Ba2CuAuP2 (P-6m2); r2SCAN+rVV10 (remark: metallic, and in good metals electrons carry most of the heat); electronic contribution to the thermal conductivity (WF law, PBEsol, 300 K) 14 W m-1 K-1; B/G ratio 1.80; longitudinal wave speed cL 4.15 km s⁻¹; transverse sound velocity 2.34 km s⁻¹; mean sound velocity vm 2.61 km s⁻¹; θ_Debye 268 K; minimum lattice contribution to the thermal conductivity 0.59 W m-1 K-1
Sc4Zn3Si (R-3m); r²SCAN (remark: metallic, and in good metals electrons carry most of the heat); electronic part of the thermal conductivity at 300 K derived from the electrical resistivity via the W–F law 21 W m-1 K-1; B/G ratio 1.75; longitudinal wave speed cL 5.73 km s⁻¹; transverse sound velocity 3.26 km s⁻¹; mean sound velocity vm 3.63 km s⁻¹; θ_Debye 411 K; minimum lattice contribution to the thermal conductivity 0.99 W m-1 K-1
Zr2Ni3P3 (Pnma); r²SCAN (remark: metallic, and in good metals electrons carry most of the heat); electronic contribution to the thermal conductivity (WF law, PBEsol, 300 K) 9.4 W m-1 K-1; B/G ratio 1.90; longitudinal wave speed cL 6.82 km s⁻¹; transverse sound velocity 3.79 km s⁻¹; mean sound velocity vm 4.23 km s⁻¹; θ_Debye 523 K; minimum lattice contribution to the thermal conductivity 1.4 W m-1 K-1
beta-brass (CuZn) (Pm-3m); r²SCAN (remark: metallic, and in good metals electrons carry most of the heat); electronic part of the thermal conductivity at 300 K derived from the electrical resistivity via the W–F law 190 W m-1 K-1; B/G ratio 3.33; longitudinal wave speed cL 4.70 km s⁻¹; transverse sound velocity 2.18 km s⁻¹; mean sound velocity vm 2.45 km s⁻¹; θ_Debye 315 K; minimum lattice contribution to the thermal conductivity 0.94 W m-1 K-1 [measured: Debye temperature = 288 K (from elastic constants, low-temperature elastic constants)]
Sr2RhGa (R3m); r2SCAN+rVV10 (remark: metallic, and in good metals electrons carry most of the heat); electronic part of the thermal conductivity (WF law, r2SCAN, 300 K) 34 W m-1 K-1; B/G ratio 3.16; longitudinal wave speed cL 3.08 km s⁻¹; transverse sound velocity 1.45 km s⁻¹; mean sound velocity vm 1.64 km s⁻¹; θ_Debye 153 K; minimum lattice contribution to the thermal conductivity 0.33 W m-1 K-1
Mg2Cu3Zn (R-3m); r²SCAN (remark: metallic, and in good metals electrons carry most of the heat); electronic part of the thermal conductivity at 300 K derived from the electrical resistivity via the W–F law 150 W m-1 K-1; B/G ratio 2.21; longitudinal wave speed cL 5.19 km s⁻¹; transverse sound velocity 2.76 km s⁻¹; mean sound velocity vm 3.08 km s⁻¹; θ_Debye 377 K; minimum lattice contribution to the thermal conductivity 1.0 W m-1 K-1
YAgBi2 (P4/nmm); r2SCAN+rVV10 (remark: metallic, and in good metals electrons carry most of the heat); electronic part of the thermal conductivity (WF law, r2SCAN, 300 K) 32 W m-1 K-1; B/G ratio 2.45; longitudinal wave speed cL 3.23 km s⁻¹; transverse sound velocity 1.66 km s⁻¹; mean sound velocity vm 1.86 km s⁻¹; θ_Debye 187 K; minimum lattice contribution to the thermal conductivity 0.42 W m-1 K-1
HfAl7 (Fm-3m); r²SCAN (remark: metallic, and in good metals electrons carry most of the heat); electronic part of the thermal conductivity at 300 K derived from the electrical resistivity via the W–F law 49 W m-1 K-1; B/G ratio 2.72; longitudinal wave speed cL 5.70 km s⁻¹; transverse sound velocity 2.83 km s⁻¹; mean sound velocity vm 3.18 km s⁻¹; θ_Debye 371 K; minimum lattice contribution to the thermal conductivity 0.97 W m-1 K-1
SrMgAgAl2 (Imm2); r²SCAN (remark: metallic, and in good metals electrons carry most of the heat); electronic part of the thermal conductivity at 300 K derived from the electrical resistivity via the W–F law 50 W m-1 K-1; B/G ratio 1.83; longitudinal wave speed cL 4.85 km s⁻¹; transverse sound velocity 2.73 km s⁻¹; mean sound velocity vm 3.03 km s⁻¹; θ_Debye 316 K; minimum lattice contribution to the thermal conductivity 0.70 W m-1 K-1
Sr2PtAs2 (C2/m); r2SCAN+rVV10 (remark: metallic, and in good metals electrons carry most of the heat); electronic contribution to the thermal conductivity (WF law, PBEsol, 300 K) 8.0 W m-1 K-1; B/G ratio 1.84; longitudinal wave speed cL 3.94 km s⁻¹; transverse sound velocity 2.21 km s⁻¹; mean sound velocity vm 2.46 km s⁻¹; θ_Debye 249 K; minimum lattice contribution to the thermal conductivity 0.54 W m-1 K-1
CaYS2 (R-3m); r²SCAN (remark: metallic, and in good metals electrons carry most of the heat); electronic part of the thermal conductivity at 300 K derived from the electrical resistivity via the W–F law 33 W m-1 K-1; B/G ratio 1.50; longitudinal wave speed cL 6.38 km s⁻¹; transverse sound velocity 3.79 km s⁻¹; mean sound velocity vm 4.19 km s⁻¹; θ_Debye 447 K; minimum lattice contribution to the thermal conductivity 0.99 W m-1 K-1
CaNiPN (P4/nmm); r²SCAN (remark: metallic, and in good metals electrons carry most of the heat); electronic part of the thermal conductivity at 300 K derived from the electrical resistivity via the W–F law 25 W m-1 K-1; B/G ratio 1.80; longitudinal wave speed cL 7.17 km s⁻¹; transverse sound velocity 4.05 km s⁻¹; mean sound velocity vm 4.50 km s⁻¹; θ_Debye 564 K; minimum lattice contribution to the thermal conductivity 1.5 W m-1 K-1
CaLaZn (I4mm); r²SCAN (remark: metallic, and in good metals electrons carry most of the heat); electronic part of the thermal conductivity at 300 K derived from the electrical resistivity via the W–F law 7.0 W m-1 K-1; B/G ratio 1.50; longitudinal wave speed cL 3.59 km s⁻¹; transverse sound velocity 2.13 km s⁻¹; mean sound velocity vm 2.36 km s⁻¹; θ_Debye 224 K; minimum lattice contribution to the thermal conductivity 0.45 W m-1 K-1
Ta3VW4 (P4/mmm); r²SCAN (remark: metallic, and in good metals electrons carry most of the heat); electronic part of the thermal conductivity at 300 K derived from the electrical resistivity via the W–F law 86 W m-1 K-1; B/G ratio 3.89; longitudinal wave speed cL 4.50 km s⁻¹; transverse sound velocity 1.97 km s⁻¹; mean sound velocity vm 2.22 km s⁻¹; θ_Debye 261 K; minimum lattice contribution to the thermal conductivity 0.73 W m-1 K-1
Zr3O (P6_322); r²SCAN (remark: metallic, and in good metals electrons carry most of the heat); electronic part of the thermal conductivity at 300 K derived from the electrical resistivity via the W–F law 6.6 W m-1 K-1; B/G ratio 2.30; longitudinal wave speed cL 5.77 km s⁻¹; transverse sound velocity 3.02 km s⁻¹; mean sound velocity vm 3.38 km s⁻¹; θ_Debye 384 K; minimum lattice contribution to the thermal conductivity 0.96 W m-1 K-1
Y3Pd2Zn (P4/mmm); r²SCAN (remark: metallic, and in good metals electrons carry most of the heat); electronic part of the thermal conductivity at 300 K derived from the electrical resistivity via the W–F law 31 W m-1 K-1; B/G ratio 2.54; longitudinal wave speed cL 4.31 km s⁻¹; transverse sound velocity 2.19 km s⁻¹; mean sound velocity vm 2.45 km s⁻¹; θ_Debye 262 K; minimum lattice contribution to the thermal conductivity 0.62 W m-1 K-1
TiV3C2P2 (P3m1); r²SCAN (remark: metallic, and in good metals electrons carry most of the heat); electronic part of the thermal conductivity at 300 K derived from the electrical resistivity via the W–F law 29 W m-1 K-1; B/G ratio 1.44; longitudinal wave speed cL 9.11 km s⁻¹; transverse sound velocity 5.47 km s⁻¹; mean sound velocity vm 6.05 km s⁻¹; θ_Debye 801 K; minimum lattice contribution to the thermal conductivity 2.2 W m-1 K-1
ZnAl4 (R-3m); r²SCAN (remark: metallic, and in good metals electrons carry most of the heat); electronic part of the thermal conductivity at 300 K derived from the electrical resistivity via the W–F law 220 W m-1 K-1; B/G ratio 2.50; longitudinal wave speed cL 6.20 km s⁻¹; transverse sound velocity 3.17 km s⁻¹; mean sound velocity vm 3.55 km s⁻¹; θ_Debye 422 K; minimum lattice contribution to the thermal conductivity 1.1 W m-1 K-1
LaPdAuGe2 (I-4m2); r²SCAN (remark: metallic, and in good metals electrons carry most of the heat); electronic part of the thermal conductivity at 300 K derived from the electrical resistivity via the W–F law 35 W m-1 K-1; B/G ratio 2.52; longitudinal wave speed cL 4.12 km s⁻¹; transverse sound velocity 2.10 km s⁻¹; mean sound velocity vm 2.35 km s⁻¹; θ_Debye 257 K; minimum lattice contribution to the thermal conductivity 0.63 W m-1 K-1
ThRh2B2C (I4/mmm); r²SCAN (remark: metallic, and in good metals electrons carry most of the heat); electronic part of the thermal conductivity at 300 K derived from the electrical resistivity via the W–F law 55 W m-1 K-1; B/G ratio 3.20; longitudinal wave speed cL 5.63 km s⁻¹; transverse sound velocity 2.65 km s⁻¹; mean sound velocity vm 2.98 km s⁻¹; θ_Debye 380 K; minimum lattice contribution to the thermal conductivity 1.1 W m-1 K-1
MgNiRuAl (F-43m); r²SCAN (remark: metallic, and in good metals electrons carry most of the heat); electronic part of the thermal conductivity at 300 K derived from the electrical resistivity via the W–F law 160 W m-1 K-1; B/G ratio 1.67; longitudinal wave speed cL 6.54 km s⁻¹; transverse sound velocity 3.77 km s⁻¹; mean sound velocity vm 4.19 km s⁻¹; θ_Debye 528 K; minimum lattice contribution to the thermal conductivity 1.4 W m-1 K-1
SrPdAl3 (I4mm); r²SCAN (remark: metallic, and in good metals electrons carry most of the heat); electronic part of the thermal conductivity at 300 K derived from the electrical resistivity via the W–F law 53 W m-1 K-1; B/G ratio 1.91; longitudinal wave speed cL 5.35 km s⁻¹; transverse sound velocity 2.97 km s⁻¹; mean sound velocity vm 3.31 km s⁻¹; θ_Debye 358 K; minimum lattice contribution to the thermal conductivity 0.83 W m-1 K-1
ZrRhGe (Pnma); r²SCAN (remark: metallic, and in good metals electrons carry most of the heat); electronic part of the thermal conductivity at 300 K derived from the electrical resistivity via the W–F law 9.1 W m-1 K-1; B/G ratio 2.06; longitudinal wave speed cL 5.76 km s⁻¹; transverse sound velocity 3.13 km s⁻¹; mean sound velocity vm 3.49 km s⁻¹; θ_Debye 407 K; minimum lattice contribution to the thermal conductivity 1.0 W m-1 K-1
CaLaMgGa (F-43m); r²SCAN (remark: metallic, and in good metals electrons carry most of the heat); electronic part of the thermal conductivity at 300 K derived from the electrical resistivity via the W–F law 23 W m-1 K-1; B/G ratio 1.53; longitudinal wave speed cL 4.28 km s⁻¹; transverse sound velocity 2.53 km s⁻¹; mean sound velocity vm 2.80 km s⁻¹; θ_Debye 275 K; minimum lattice contribution to the thermal conductivity 0.57 W m-1 K-1
HfZr2N (Immm); r²SCAN (remark: metallic, and in good metals electrons carry most of the heat); electronic part of the thermal conductivity at 300 K derived from the electrical resistivity via the W–F law 24 W m-1 K-1; B/G ratio 2.45; longitudinal wave speed cL 5.16 km s⁻¹; transverse sound velocity 2.65 km s⁻¹; mean sound velocity vm 2.97 km s⁻¹; θ_Debye 337 K; minimum lattice contribution to the thermal conductivity 0.84 W m-1 K-1
Sc4NiIr3 (I4/mmm); r²SCAN (remark: metallic, and in good metals electrons carry most of the heat); electronic part of the thermal conductivity at 300 K derived from the electrical resistivity via the W–F law 85 W m-1 K-1; B/G ratio 2.47; longitudinal wave speed cL 4.90 km s⁻¹; transverse sound velocity 2.51 km s⁻¹; mean sound velocity vm 2.82 km s⁻¹; θ_Debye 330 K; minimum lattice contribution to the thermal conductivity 0.86 W m-1 K-1
ordered Ta0.5Nb0.5 (Cmmm); r²SCAN (remark: metallic, and in good metals electrons carry most of the heat); electronic part of the thermal conductivity at 300 K derived from the electrical resistivity via the W–F law 41 W m-1 K-1; B/G ratio 3.84; longitudinal wave speed cL 4.49 km s⁻¹; transverse sound velocity 1.97 km s⁻¹; mean sound velocity vm 2.23 km s⁻¹; θ_Debye 253 K; minimum lattice contribution to the thermal conductivity 0.68 W m-1 K-1 [measured: Ta0.5Nb0.5 (alloy, Im-3m): Debye temperature = 260 K (calorimetric, low-temperature specific heat)]
Ru3PdAl4 (Pmmm); r²SCAN (remark: metallic, and in good metals electrons carry most of the heat); electronic part of the thermal conductivity at 300 K derived from the electrical resistivity via the W–F law 81 W m-1 K-1; B/G ratio 1.77; longitudinal wave speed cL 6.76 km s⁻¹; transverse sound velocity 3.84 km s⁻¹; mean sound velocity vm 4.27 km s⁻¹; θ_Debye 535 K; minimum lattice contribution to the thermal conductivity 1.4 W m-1 K-1
CaNiPd (Imma); r²SCAN (remark: metallic, and in good metals electrons carry most of the heat); electronic part of the thermal conductivity at 300 K derived from the electrical resistivity via the W–F law 32 W m-1 K-1; B/G ratio 2.36; longitudinal wave speed cL 4.89 km s⁻¹; transverse sound velocity 2.55 km s⁻¹; mean sound velocity vm 2.85 km s⁻¹; θ_Debye 331 K; minimum lattice contribution to the thermal conductivity 0.84 W m-1 K-1
TaW (Imma); r²SCAN (remark: metallic, and in good metals electrons carry most of the heat); electronic part of the thermal conductivity at 300 K derived from the electrical resistivity via the W–F law 89 W m-1 K-1; B/G ratio 2.78; longitudinal wave speed cL 4.58 km s⁻¹; transverse sound velocity 2.26 km s⁻¹; mean sound velocity vm 2.53 km s⁻¹; θ_Debye 294 K; minimum lattice contribution to the thermal conductivity 0.77 W m-1 K-1
Ta3Mo4 (R-3m); r²SCAN (remark: metallic, and in good metals electrons carry most of the heat); electronic part of the thermal conductivity at 300 K derived from the electrical resistivity via the W–F law 140 W m-1 K-1; B/G ratio 2.32; longitudinal wave speed cL 5.39 km s⁻¹; transverse sound velocity 2.82 km s⁻¹; mean sound velocity vm 3.16 km s⁻¹; θ_Debye 369 K; minimum lattice contribution to the thermal conductivity 0.95 W m-1 K-1
Ti2WCu (P4/mmm); r²SCAN (remark: metallic, and in good metals electrons carry most of the heat); electronic part of the thermal conductivity at 300 K derived from the electrical resistivity via the W–F law 24 W m-1 K-1; B/G ratio 2.91; longitudinal wave speed cL 4.98 km s⁻¹; transverse sound velocity 2.42 km s⁻¹; mean sound velocity vm 2.72 km s⁻¹; θ_Debye 327 K; minimum lattice contribution to the thermal conductivity 0.89 W m-1 K-1